Calculated properties

crystal, symmetry, system, functional, remark, result, experiment
CaCu5-type LaCo5, P6/mmm, ε_biax = +1% in the (0001) plane, vdW-DF2, -, DOS within ~0.2 eV of E_F 1.668 states/eV per atom; electron spin polarization in an energy window around E_F -81.59 %; maximum local spin moment 1.461 Bohr magnetons, "unstrained LaCo5 (P6/mmm): ordered moment = 1.6 μB (for Co, 293 K, time-of-flight neutron powder diffraction)"
GeSSe, P21/m, -, LDA, doubtful, DOS within ~0.2 eV of E_F 0.154 states/eV per atom, -